Task: estimate the DFT-LDA result for tetragonal NiSi (P4/nmm) (remark: without LO-TO splitting).
Answer: maximum zone-center phonon frequency (no LO-TO splitting) 424 1/cm
Measurements on NiSi (Pnma) find a highest zone-centre phonon of 398 cm⁻¹ (film, Raman scattering at room temperature).

Q: What does HISS give for NiAs-type ScTe (P63/mmc) (remark: doubtful)?
A: The mean Fermi speed is 5.081 10⁵ m/s.

Q: What does r²SCAN give for trigonal ScGaAlN$_3$ (P$\bar{3}$m1)?
A: The average electron effective mass is 0.43 m0.

Task: estimate the GGA-PBEsol result for BaCuPF (P4/nmm).
Answer: near-Fermi-level density of states (DOS, window half-width ≈ 0.2 eV) 0.332 states/eV per atom, isotropic shear modulus μ (Hill approximation) 36.16 GPa, VRH Young's modulus 92.64 GPa, elastic stiffness coefficient c$_{11}$ 134.7 GPa, elastic stiffness coefficient c$_{12}$ 28.98 GPa and elastic stiffness coefficient c$_{13}$ 52.76 GPa

Task: estimate the RPA@r2SCAN result for rhombohedral La$_2$Rh$_3$Ge (R$\bar{3}$m).
Answer: formation enthalpy -0.76 eV/atom

Task: estimate the PET-OMAD-S (machine-learned potential) result for trigonal BaAg$_2$Se$_2$ (P$\bar{3}$m1).
Answer: softest optical mode frequency at q = 0 (negative if unstable) 42.05 1/cm

Q: What does HSE give for orthorhombic CaYIr$_2$Rh$_2$ (Imm2)?
A: The near-Fermi-level density of states (DOS, window half-width ≈ 0.4 eV) is 0.495 states/eV per atom, the maximum zone-centre phonon frequency ω$_{max}$ of the modelled cell is 243.7 1/cm and the ΔE$_{mix}$ vs. F$\bar{4}$3m CaYIr$_4$ and F$\bar{4}$3m CaYRh$_4$ is -15.43 meV atom⁻¹.

Task: estimate the HSE06+D3 result for body-centered cubic SeF$_6$.
Answer: ρ 2.906 g/cc, mean nearest-neighbour (NN) spacing 1.697 Å and average distance from the Se site to its 6 nearest neighbors 1.697 Å

Q: What does HSE give for BaSO4 (I41/amd)?
A: The calculated min. direct gap is 7.274 eV.

Task: estimate the r²SCAN result for orthorhombic Mg$_2$Zn$_2$S$_3$Te (Amm2) (-2.4% [010] uniaxial strain).
Answer: ΔE vs. the undeformed cell 3.019 meV atom⁻¹ and applied uniaxial stress (σ > 0 for tension) -1.742 GPa

Task: estimate the PET-MAD-S 1.6+D3(BJ) (machine-learned potential) result for CaGeF6 (Fm-3m).
Answer: bulk modulus B$_0$ 66 GPa

Task: estimate the SevenNet-0 (machine-learned potential) result for orthorhombic SrIrNi (Imma).
Answer: bulk modulus B$_0$ 96 GPa

Q: What does HSE give for orthorhombic MgZn$_2$SeTe$_2$ (Imm2)?
A: The calculated VBM–CBM gap is 2.17 eV.

Q: What does SCAN+rVV10 give for tetragonal ZrTiAs (I4/mmm)?
A: The V/N is 17.5 Å^3/atom.

Q: What does LAK give for trigonal CsKSeF$_6$ (P312)?
A: The calculated VBM–CBM gap is 4.85 eV.

Task: estimate the r²SCAN result for Ag10InSn (C2/m) (+3% biaxial strain in the (001) plane, other dimensions held).
Answer: near-Fermi-level density of states (DOS, window half-width ≈ 0.4 eV) 0.268 states/eV per atom, ΔE vs. the undeformed cell 17.51 meV atom⁻¹ and avg. in-plane stress (+ = tension) 4.751 GPa

Task: estimate the PET-OMat-S+D3(BJ) (machine-learned potential) result for trigonal BaMg$_2$N$_2$ (P$\bar{3}$m1).
Answer: V/N 15.7 Å^3/atom

Q: What does GGA-PBEsol give for In2Al3PAs4 (I-4m2) (at 8 GPa) (remark: doubtful)?
A: The static dielectric constant κ is 12.2.

Task: estimate the GFN1-xTB (tight binding) result for rhombohedral WS$_2$ (strained +1.5% in shear between [1$\bar{1}$00] and [11$\bar{2}$0]).
Answer: ΔE vs. the undeformed cell 1.000 meV atom⁻¹ and shear stress 1.258 GPa

Task: estimate the PBE0 result for K2NiF4-type Ca$_2$SiO$_4$ (I4/mmm) (under biaxial strain of +2% in the (100) plane).
Answer: calculated VBM–CBM gap 6.82 eV

Q: What does GGA-PBEsol give for cubic Ca$_2$BrF$_3$ (Pn$\bar{3}$m)?
A: The calculated VBM–CBM gap is 5.18 eV.

Q: What does DSH give for orthorhombic ordered Al$_{0.5}$Ga$_{0.5}$N (Pmc2$_1$)?
A: The calculated min. direct gap is 4.949 eV.

Q: What does r2SCAN+D3(BJ) give for orthorhombic CdGePBi (I2$_1$2$_1$2$_1$)?
A: The calculated VBM–CBM gap is 0.00 eV.

Task: estimate the DFT-LDA result for orthorhombic MgSnO$_3$ (Cmcm).
Answer: V/N 10.6 Å^3/atom

Task: estimate the PET-OMAD-S (machine-learned potential) result for BeAg2GeTe3Se (P1) ((001) in-plane biaxial strain of +3%).
Answer: softest optical mode frequency at q = 0 (negative if unstable) 31.16 1/cm

Task: estimate the r²SCAN result for rhombohedral Pt$_2$Ag$_3$ (R$\bar{3}$m).
Answer: softest optical mode frequency at q = 0 (negative if unstable) 34.02 1/cm

Task: estimate the DFT-LDA result for monoclinic CrPt$_2$Ni$_2$ (C2/m) (remark: not the ground state).
Answer: net magnetic moment μ 0.10 Bohr magnetons per atom

Q: What does Stillinger-Weber (force field) give for orthorhombic CdZn$_4$Se$_3$Te$_2$ (Imm2) (remark: without LO-TO splitting)?
A: The maximum zone-center phonon frequency (no LO-TO splitting) is 320 1/cm.

Q: What does HSE give for tetragonal SrNiSi (P4/nmm)?
A: The V/N is 23.8 Å^3/atom.

Task: estimate the HSE result for rhombohedral Hf$_2$V$_3$Mn (R$\bar{3}$m) (remark: without LO-TO splitting).
Answer: maximum zone-center phonon frequency (no LO-TO splitting) 306 1/cm

Q: What does PBEsol+SOC give for hexagonal RbY$_2$AgS$_4$ (P$\bar{6}$m2)?
A: The V/N is 23.5 Å^3/atom.

Task: estimate the GGA-PBEsol result for hexagonal TiRhAs (P$\bar{6}$2m).
Answer: bulk modulus B$_0$ 198 GPa